{"formula": "rocksaline MgWN2", "xc": "MACE-MPA-0 (machine-learned potential)", "bulk modulus K [GPa]": 159}
{"formula": "USb", "sg": "Fm-3m", "experiment": "bulk modulus 62 GPa (6-coordinated)", "xc": "SevenNet-l3i5 (machine-learned potential)", "bulk modulus K [GPa]": 69}
{"formula": "KHF2", "sg": "P6_3/mmc", "case": "with the lattice vectors of TlHF2", "experiment": "unstrained KHF2 (I4/mcm): bulk modulus 25.1 GPa (powder)", "xc": "r2SCAN meta-GGA", "bulk modulus K [GPa]": 11}
{"formula": "Ti5Cu3", "sg": "P4/mmm", "xc": "GGA-PBEsol", "bulk modulus K [GPa]": 138}
{"formula": "CaCdMo2O8", "sg": "I-4", "xc": "SevenNet-l3i5 (machine-learned potential)", "bulk modulus K [GPa]": 80}
{"formula": "Ba2PH", "sg": "P4/nmm", "xc": "HSE06 hybrid DFT", "bulk modulus K [GPa]": 37}
{"formula": "Sr3Al3Si2SbO14", "sg": "P321", "xc": "r2SCAN meta-GGA", "bulk modulus K [GPa]": 115}
{"formula": "HfAg4Zn", "sg": "F-43m", "xc": "PET-OMat-S (machine-learned potential)", "bulk modulus K [GPa]": 92}
{"formula": "Bi2CF2", "sg": "P-3m1", "case": "with the lattice vectors of Y2CF2", "xc": "SevenNet-0 (machine-learned potential)", "bulk modulus K [GPa]": 130}
{"formula": "FeB-type ZrGe", "xc": "GGA-PBEsol", "bulk modulus K [GPa]": 138}
{"formula": "BaMgTe2", "sg": "P4/mmm", "xc": "vdW-DF-C09", "bulk modulus K [GPa]": 39}
{"formula": "InAlPBi", "sg": "P3m1", "case": "with the lattice vectors of InAlPSb", "xc": "r2SCAN meta-GGA", "bulk modulus K [GPa]": 66}